Simulation summary

According to PET-OMAD-S (machine-learned potential), AlGa2N3 (aluminum gallium nitride) [Imm2, #44] has a θD from elastic constants of 663.8 K.

At the MACE-MPA-0+D3(BJ) (machine-learned potential) level, BaSrZrPdO6 [F-43m, #216] shows a bulk modulus K of 144 GPa.

According to PET-OMAD-S+D3(BJ) (machine-learned potential), Ag3AuC4N4S4 [Pm] (remark: doubtful: it relaxed to a cell whose proportions differ from the given one's by over 8%) has an E_f of 0.33 eV per atom.

According to HSEsol, SnGe4 [C2/m] has a volume of 24.5 Å3/atom.

According to PET-OMAD-S (machine-learned potential), ZrNbAs (zirconium niobium arsenide) [I4/mmm, #139] (under biaxial strain of +1.6% in the (001) plane) has a frequency of the lowest Γ-point optical mode (negative values denote imaginary frequencies) of 97.73 cm⁻¹.

At the CHGNet 0.3.0 (machine-learned potential) level, T′-La2CuO4 [I4/mmm] (-2.25% biaxial strain in the (100) plane, other dimensions held) (remark: without LO-TO splitting) shows a maximum zone-center phonon frequency (no LO-TO splitting) of 469 cm⁻¹. Experiment gives unstrained La2CuO4 (Cmce) a highest zone-centre phonon of 684 cm⁻¹ (10 K, infrared reflectance with Kramers-Kronig analysis).

According to SCAN+rVV10, ordered Sn0.5Ge0.125Si0.375 [R3m, #160] (remark: doubtful) has a density of electronic states g(E) within roughly 0.2 eV on either side of the Fermi level of 0.189 states/eV per atom.

At the rVV10 level, Sr4SbTe2Cl [I4/mmm] (remark: doubtful: it includes the strain energy of another functional's geometry) shows an E_f of -1.70 eV per atom.

At the r2SCAN+D3(BJ)-ATM level, Mg4SnZnO6 (magnesium tin zinc oxide) [C2/m, #12] shows a volume of 10.5 Å3/atom.

According to DD-RSH-CAM, BeCdGeS3O [P1] has a theoretical Eg (direct) of 3.714 eV.

At the DFT (r2SCAN) level, MgLi2SnSe4 [I-4] shows an E_f of -1.10 eV per atom.

According to SevenNet-l3i5 (machine-learned potential), SrCuF4 (strontium copper fluoride) [I4/mcm, #140] has a frequency of the lowest Γ-point optical mode (negative values denote imaginary frequencies) of 81.55 cm⁻¹.

According to SevenNet-0 (machine-learned potential), the Pt-Au-Ag compound PtAuAg2 [P-6m2, #187] has a bulk modulus K of 133 GPa.

At the r2SCAN+D4 level, Ni2In-type calcium fluoride shows an energy relative to the fluorite phase of 187.8 meV atom⁻¹.

According to hybrid DFT (HSE06), Li5InO4 (lithium indium oxide) [C2/m, #12] has a volume of 10.6 Å3/atom.

At the DFT (PBEsol) level, Li2AgBiBr6 (lithium silver bismuth bromide) [R3, #146] shows a frequency of the lowest Γ-point optical mode (negative values denote imaginary frequencies) of 40.01 cm⁻¹, a direction-averaged optical dielectric constant of 5.115, a long-wavelength index of refraction (isotropic average) of 2.262 and a refractive index difference ne − no of 0.006.